{"compound": "PtNiGeSi(100) slab", "space_group": "Pmn21, no. 31", "system": "7.0 Å film", "method": "RPBE", "vacuum work function [eV]": 4.46}
{"compound": "stannous telluride (SnTe)", "space_group": "R-3m, no. 166", "system": "2D sheet, 2 layers", "method": "rev-vdW-DF2", "mean nearest-neighbour (NN) spacing [angstrom]": 2.957, "thickness excluding van der Waals radii [angstrom]": 13.75, "mean interlayer d-spacing [angstrom]": 8.356}
{"compound": "W2MoS6O3", "space_group": "Cmmm, no. 65", "method": "PET-OMAD-S (machine-learned potential)", "compression modulus [GPa]": 100}
{"compound": "As4P3Br3", "system": "neutral P vacancy (site 2 of 3) in a sheet, 30-atom cell", "method": "DFT (LDA)", "total spin magnetic moment of the cell [μB]": 0.958, "largest on-site spin moment [μB]": 0.237}
{"compound": "ordered Mg0.5Zn0.5Al4HfN6", "space_group": "Cm, no. 8", "method": "PET-OMAD-S (machine-learned potential)", "E_f [eV per atom]": -1.37}
{"compound": "ordered GeS0.5Se0.5", "space_group": "Pmc21, no. 26", "system": "2D sheet, 1 layer", "method": "DFT (LDA)", "ionisation energy [eV]": 4.49, "lab value": "GeS0.5Se0.5 (alloy, Pnma): ionisation energy = 5.6 eV (XPS)"}
{"compound": "H2FeO2", "space_group": "P-3m1, no. 164", "system": "2D sheet, 1 layer", "method": "HSE03", "largest on-site spin moment [μB]": 3.686}
{"compound": "Ge2BiSb3Te8", "space_group": "P1, no. 1", "system": "neutral Bi_Sb (next to 3 Sb and 3 Te), 28-atom cell, from the pure elements", "method": "DFT (LDA)", "remark": "doubtful: it includes the strain energy of another functional's geometry", "formation energy E_f [eV]": -0.06}
{"compound": "ordered MoSe0.75S0.25Te", "system": "2D sheet", "method": "DFT-PBE", "mean nearest-neighbour (NN) spacing [angstrom]": 2.568, "thickness excluding van der Waals radii [angstrom]": 3.539, "cell parameter a [angstrom]": 6.835, "average distance from S to its 3 nearest neighbors [angstrom]": 2.427, "average distance from Se to its 3 nearest neighbors [angstrom]": 2.563}
{"compound": "Hf4S3Se5", "system": "sheet", "method": "DFT-PBEsol", "ionisation energy [eV]": 5.74}
{"compound": "beta-platinous iodide(001) slab", "system": "6.7 Å film", "method": "HSE06@PBE", "E_vac − E_CBM [eV]": 5.22}
{"compound": "FeNiSe2", "space_group": "P-3m1", "system": "(11-20) surface, 5.4 Å film", "method": "DFT-PBEsol", "remark": "doubtful", "mean nearest-neighbour (NN) spacing [angstrom]": 2.277, "slab thickness between the outermost nuclei [angstrom]": 3.730, "shortest interatomic distance [angstrom]": 2.231}